Computed values

Within PBE+D3(BJ), trigonal Ga$_{2}$TeSe [P3m1, no. 156] (+0.8% strain applied along the [11-20] axis) is found to have an energy relative to the unstrained structure of 0.337 meV atom⁻¹ and a uniaxial stress (+ tensile, − compressive) of 0.557 GPa.

In the lab, unstrained AgZn (Pm-3m) shows a volume of 15.72 Å³/atom (diffraction). Within LAK, β′-AgZn [Pm-3m] (-1.5% biaxial strain in the (001) plane) is found to have an average volume per atom of 16.9 Å^3/atom.